CsNaCdTe2 (I-4m2) was studied in r2SCAN-L, where its volume equals 36.3 Å³ per atom.

Within HSE06, Bi$_{2}$MgSrCs$_{2}$ (P-4m2, #115) is found to have a volume of 44.4 Å³ per atom.

Within LDA, ZnLiCsF$_{6}$ (P312, #149) (remark: doubtful: it relaxed to a cell whose proportions differ from the given one's by over 8%) is found to have a volume of 14.5 Å³ per atom.

Mg3PBr3 (Pm-3m) was studied in SCAN+rVV10, where its volume equals 22.4 Å³ per atom.

Within GGA-PBEsol, Sn$_{2}$YLi (I4/mmm, #139) is found to have a volume of 23.2 Å³ per atom.

Experiment gives unstrained GaSe (P63/mmc) a volume of 24.24 Å³/atom (diffraction). Within rVV10, γ-gallium(II) selenide (R3m, #160) ([1-100] axis strained uniaxially by -1%) is found to have a volume of 25.5 Å³ per atom.

When YNiSb (F-43m) is measured, the volume is 20.96 Å³/atom (diffraction). YNiSb (F-43m) was studied in GGA-PBEsol, where its volume equals 20.6 Å³ per atom.

Within r2SCAN+SOC, LaCaCsCl$_{6}$ (P312, #149) is found to have a volume of 38.4 Å³ per atom.

LaGaZn (C2/m) was studied in r²SCAN, where its volume equals 22.5 Å³ per atom.

ZnCdSe$_{2}$ (Pmc2$_{1}$, #26) was studied in r²SCAN, where its volume equals 25.6 Å³ per atom.

TaSi (Immm, #71) was studied in MS2, where its volume equals 16.2 Å³ per atom.

Within LAK, Sn$_{2}$AuSb (R-3m, #166) (+3% equibiaxial strain in (0001)) is found to have a volume of 28.9 Å³ per atom.

Within SG4, AlGaCu$_{2}$Zr$_{2}$ (P-6m2, #187) is found to have a volume of 16.3 Å³ per atom.

Within AM05, V$_{5}$Ta (P-3m1, #164) is found to have a volume of 13.8 Å³ per atom.

TaTiGe (Pmmn, #59) was studied in GGA-PBEsol, where its volume equals 16.6 Å³ per atom.

Within GGA-PBEsol, Mo$_{4}$ZrSc (F-43m, #216) is found to have a volume of 17.7 Å³ per atom.